{"formula": "Ir", "xc": "SevenNet-l3i5 (machine-learned potential)", "polycrystalline shear modulus in the Voigt-Reuss-Hill approximation [GPa]": 122.7, "VRH Young's modulus [GPa]": 329.9, "elastic modulus C11 [GPa]": 461.6, "elastic modulus C12 [GPa]": 300.5, "elastic modulus C44 [GPa]": 162.6, "Poisson's ratio ν_H in the Hill approximation": 0.345, "experiment": "shear modulus 210 GPa (fcc, 293 K), Young's modulus 520 GPa (polycrystal, annealed), C11 600 GPa (fcc, 298 K, adiabatic), C12 242 GPa (single crystal, 300 K), C44 256 GPa (fcc, 298 K), Poisson's ratio 0.26 (fcc, 298 K, annealed)"}